First-principles data

According to r²SCAN, the MgPtRuTi(210) surface in No. 216 has a surface energy per unit area of 2.41 J m⁻².
At the r²SCAN level, BeCu8Lu7Pt16 in No. 139 shows a modulus of rigidity (G) of 69 GPa and an elastic modulus of 184 GPa.
At the r²SCAN level, CoBe in Pm-3m (no spin) shows a calculated bandgap energy of 0.00 eV.
According to PBEsol, C2Re3V in No. 194 has a modulus of rigidity (G) of 232 GPa and an elastic modulus of 579 GPa.
At the r²SCAN level, Mo2Ti3 in No. 166 shows a modulus of rigidity (G) of 35 GPa and an elastic modulus of 99 GPa.
According to r²SCAN, ThCr2Si2-type As2BaRu2 in No. 139 has a calculated bandgap energy of 0.00 eV. In the lab, it shows a band gap of 0 eV (metallic, no gap).
According to DD-RSH-CAM with spin-orbit coupling, Yb2ScTaO6 in P21/c has a calculated bandgap energy of 2.32 eV.
At the r²SCAN level, a neutral missing nickel atom in Ni4Pt2Ta3 in No. 71 shows a M_tot(with vacancy) − M_tot(pristine) of 0.00 μ_B.
According to HSE06, Na3NbO4 in No. 217 has a calculated min. direct gap of 5.75 eV and a calculated band-gap energy (incl. SOC) of 5.73 eV.
According to r²SCAN, AlFeMn2 in No. 51 has a heat of formation of -0.14 eV/atom.
At the r²SCAN level, O13Rb4W4 in No. 123 shows a heat of formation of -2.27 eV/atom.
According to r²SCAN, the (111) surface of Sc2RuAl in Fm-3m has a surface energy per unit area of 1.57 J m⁻².